Computed values

MgO2 (space group Pa-3), Cl substituting for O, 12.5% Cl; LDA; calculated largest energy gap near the Fermi level 2.294 eV; calculated E_LUMO − E_HOMO 0.688 eV [observed: MgO2 (Pa-3): optical gap 4.41 eV (nanostructure, UV-Vis absorption)]
hexagonal NaSnP (space group #186); HSE06@PBE; calculated largest energy gap near the Fermi level 1.054 eV; calculated E_LUMO − E_HOMO 1.054 eV [observed: optical gap 0.95 eV (from a Tauc plot for an indirect gap, at an unstated temperature, by diffuse reflectance)]